Calculated properties

compound	space group	case	method	remark	result	lab value
HfTiO4	C2/m	-	MACE-MPA-0 (machine-learned potential)	-	V/N 13.0 Å³ per atom	-
C	-	P substitutional (P_C) in a sheet, 1/32 substitution	DFT-PBE	-	ionization energy 4.36 eV	-
Sn2KAsBr2	No. 187	(11-20) slab, d_slab = 8.3 Å	BLYP	doubtful: it includes the strain energy of another functional's geometry	E_surf 0.07 J/m2	-
hafnium zirconium oxide HfZrO4	-	thin (001)-oriented layer, thickness ≈ 7 Å, indexed as {100} in the underlying tetragonal cell, Se substituted for the outermost O	DFT-PBEsol	doubtful	WF 4.00 eV	-
Co8GeSi7	No. 146	substitutional Ni on the Co site (Ni_Co) (site 4 of 4), 1/16 substitution	DFT-PBEsol	-	unit cell dimension a 6.233 angstrom; unit-cell edge length c 15.33 angstrom; avg. dopant–NN distance (13 neighbors) 2.531 angstrom; relative change in mean atomic volume 0.262 %	-
zinc-blende InN	-	(110) slab, d_slab = 10.6 Å	revPBE+D3(BJ)	doubtful: it includes the strain energy of another functional's geometry	E_surf 1.78 J/m2	-
Ga3As2Sb	No. 156	(11-20) slab, d_slab = 4.1 Å	DFT-PBE	-	CBM depth below vacuum 3.75 eV	-
indium gallium selenide In3GaSe4	No. 156	substitutional P on the Se site (P_Se) (site 1 of 4), 1/16 substitution	PBE+D3(BJ)	doubtful	substitution energy 1.65 eV	-
Al4GeO8	No. 12	(001) slab, d_slab = 15.2 Å	DFT-PBE	-	E_surf 1.41 J/m2	-
orthorhombic KCNS	-	-	mBJ	-	calculated largest gap near E_F 5.383 eV; calculated ε(lowest unoccupied) − ε(highest occupied) 5.383 eV	-
Ir3TeSe5	Cm	-	PET-MAD-S 1.6 (machine-learned potential)	-	E_f -0.38 eV per atom	-
Zn3Si2GeN6	No. 12	-	DFT-PBEsol	doubtful	average electron effective mass 0.41 m0	-
CuSeS	Pmn21	-	DFT-PBE	-	calculated bandgap energy 0.00 eV	CuSeS (phase not stated): band gap 0 eV (a metal, no gap)
calcium magnesium silicide Ca2Mg3Si	No. 166	substitutional Al on the Si site (Al_Si), 1/4 substitution	DFT-PBE	-	unit cell dimension a 5.968 angstrom; unit-cell edge length c 14.74 angstrom; avg. dopant–NN distance (6 neighbors) 3.033 angstrom; relative change in mean atomic volume 1.378 %	-
mercury sulfide HgS	-	thin (110)-oriented layer, approximately 10 Å thick, with Se on the outermost S sites	DFT-PBEsol	-	ionization energy 5.25 eV	-
MgAlInS4	Imma	-	DFT (LDA)	doubtful: it includes the strain energy of another functional's geometry	E_f -1.12 eV per atom	-
Al2PAs	R3m	under +1.2% of biaxial strain in the (0001) plane ({111} on the underlying cubic axes)	DFT-PBE	-	calculated largest gap near E_F 1.446 eV; calculated ε(lowest unoccupied) − ε(highest occupied) 1.446 eV	-
SrCo2As2	I4/mmm	(101) surface, 7.4 Å film	DFT-PBEsol	-	WF 4.03 eV	-
Cd3SSeTe	No. 44	(010) slab, d_slab = 11.1 Å	DFT-PBEsol	-	ionization energy 5.44 eV	-
HfZrCN	R3m	(11-20) surface, 9.8 Å film	DFT-PBE	-	N(E) within ~0.2 eV of E_F 0.392 states/eV per atom	-
B2 ZnY	No. 221	substitutional Cu on the Zn site (Cu_Zn), 1/16 substitution	SCAN	doubtful: it includes the strain energy of another functional's geometry	substitution energy 0.29 eV	-
Ti-Ta-Mo-Al compound Ti4TaMo2Al9	No. 47	-	DFT-PBE	-	N(E) within ~0.4 eV of E_F 0.610 states/eV per atom	-
marcasite FeS2	No. 58	-	DFT-PBE	-	V/N 13.6 Å³ per atom	volume 13.61 Å³/atom (diffraction)
zirconium telluride ZrTe2	No. 164	nanosheet, 2L	WC	-	WF 4.96 eV	-